Computed values

At the r²SCAN level, Hf3SiO8 [#71] (-2.25% equibiaxial strain in (100)) shows a lattice constant a of 6.263 Å, a lattice constant b of 6.416 Å, a lattice constant c of 6.478 Å, a density of 8.824 g/cm³, a mean distance to the nearest neighbour of 1.887 Å and a shortest distance from Si to its first shell of neighbours of 1.798 Å.
At the PBEsol level, MnCoPtPd [#47] (at the lattice parameters of MnCoPtNi) shows a net magnetic moment of 1.08 μB/atom.
At the PBEsol level, LiAlPI [#186] (-1% equibiaxial strain in (0001)) shows a calculated band gap of 0.00 eV.
According to HSE06, NiFe2 [#225] has a net magnetic moment of 2.39 μB/atom.
According to PBE, cubic perovskite lanthanum aluminate (uniaxially strained by +1.5% along [110]) has a volume of 11.2 Å³/atom. Measurements on unstrained LaAlO3 (Pm-3m) find a volume of 11.11 Å³/atom (diffraction).
According to PBEsol, V2FeSi [#225] (remark: not the ground state) has a net magnetic moment of 0.39 μB/atom.
At the PBE+U level, KMn11O17 [R3m] shows a net magnetic moment of 1.52 μB/atom.
According to Stillinger-Weber (force field), ordered CdS0.5Se0.5 [#156] (uniaxially strained by +1.5% along [0001]) has a lowest optical phonon at the zone centre (negative if imaginary) of 84.00 cm⁻¹.
At the MACE-MPA-0 (machine-learned potential) level, an atomically thin sheet of SnSeTe (biaxial in-plane strain ε = +1.2%) (remark: without LO-TO splitting) shows a highest zone-center phonon frequency of 190 cm-1.
According to PBEsol, ordered Mn3Ga0.5Al0.5 [#65] has a lattice constant a of 5.271 Å, a lattice constant b of 6.875 Å, a lattice constant c of 5.272 Å, a density of 7.411 g/cm³, a mean distance to the nearest neighbour of 2.535 Å and a shortest distance from Ga to its first shell of neighbours of 2.534 Å.
At the r²SCAN level, MgScGaO4 [#160] (remark: doubtful) shows a hole mass (harmonic mean over directions) of 1.452 m_e.
At the LDA level, NbW2CN2 [#187] (uniaxially strained by +2.4% along [0001]) shows a volume of 10.3 Å³/atom.